Computed values

Ge₃Si₃N₈ [C2, monoclinic], (010) in-plane biaxial strain of +1.2% by DFT (PBE) => theoretical band gap 2.61 eV
SiGe5N8 [Pm], +1.5% biaxial strain in the (010) plane by DFT (PBEsol) => theoretical band gap 2.02 eV
CaAsTe3 [R-3] by DFT-LDA => theoretical band gap 0.73 eV
AgO₄I [I-42m, tetragonal] by HSE06@PBE => theoretical band gap 1.67 eV; vs measured: AgO4I (I41/a): band gap = 1.69 eV (direct)
1T-hafnium diselenide [P-3m1, trigonal], (0001) in-plane biaxial strain of -1.5% by PBE+D3(BJ) (remark: doubtful: the gap is so narrow that the bands may be crossed or inverted) => theoretical band gap 0.05 eV; vs measured: unstrained HfSe2 (P-3m1): band gap = 1.1 eV
MgSnO3 [Pnma] by HSE06 hybrid DFT => theoretical band gap 3.91 eV; vs measured: MgSnO3 (phase not stated): optical gap = 3.38 eV (film, direct allowed, spray-deposited from 1:1 Mg:Sn solution, annealed at 500 C, Tauc plot)
WMoS4 [P-6m2], +3% biaxial strain in the (0001) plane by PBE0 => theoretical band gap 1.50 eV; vs measured: unstrained WMoS4 (alloy, P63/mmc): band gap = 1.4 eV (photoluminescence at ambient conditions)
InYN₂ [P4/mmm, tetragonal], 3 GPa by rSCAN (remark: doubtful: so small a gap may close between the k-points) => theoretical band gap 0.08 eV
NbBiNa₂O₆ [R-3, rhombohedral], 2 GPa by AM05 => theoretical band gap 1.03 eV
Ga₂SeS [P-6m2, hexagonal], (0001) in-plane biaxial strain of -0.5% by PBE+D3(BJ) => theoretical band gap 1.16 eV
MoWN₂ [P-3m1, trigonal] by LDA (VWN) => theoretical band gap 0.00 eV
GaAlAs2 [P3m1], +2% biaxial strain in the (0001) plane by DFT (PBEsol) => theoretical band gap 0.47 eV
InSc₂Y₂N₅ [R3m, rhombohedral], -2.25% uniaxial deformation along [0001], cell otherwise fixed by RPBE => theoretical band gap 0.58 eV
GaAl2BN4 [Pm], at 3 GPa by r2SCAN meta-GGA => theoretical band gap 3.98 eV
Si4GeCSn2 [Cm], +1.5% biaxial strain in the (001) plane, other dimensions held by TPSS => theoretical band gap 0.00 eV
SnHfS₃O [Cm, monoclinic], [010] axis strained uniaxially by +1.2% by DFT (PBE) => theoretical band gap 0.34 eV
Ga₂In₂SSe₃ [P3m1, trigonal], (0001) in-plane biaxial strain of +2%, no out-of-plane cell relaxation by PBE+D4 => theoretical band gap 0.23 eV
Ga₄Se₃S [P3m1, trigonal] by rVV10 => theoretical band gap 0.83 eV
Pb₂SSe [P4/mmm, tetragonal], 4 GPa by PBE+SOC (remark: doubtful: the gap is so narrow that the bands may be crossed or inverted) => theoretical band gap 0.04 eV; vs measured: PbS0.5Se0.5 (alloy, Fm-3m) at ambient pressure: band gap = 0.33 eV (300 K)
Sn₃Se₅S, free-standing 2D crystal, +2% in-plane biaxial strain by r2SCAN+rVV10 => theoretical band gap 1.25 eV
Pb₃Sn [Fm-3m, cubic] by DFT (PBE) => theoretical band gap 0.00 eV
Mg₂SSe [P3m1, trigonal] by BLYP => theoretical band gap 2.79 eV
TlAg3O2 [R-3m], at 7.5 GPa by r2SCAN+D4 => theoretical band gap 0.00 eV
AlGaAsP [Pm, monoclinic] by HSE06@PBE => theoretical band gap 1.88 eV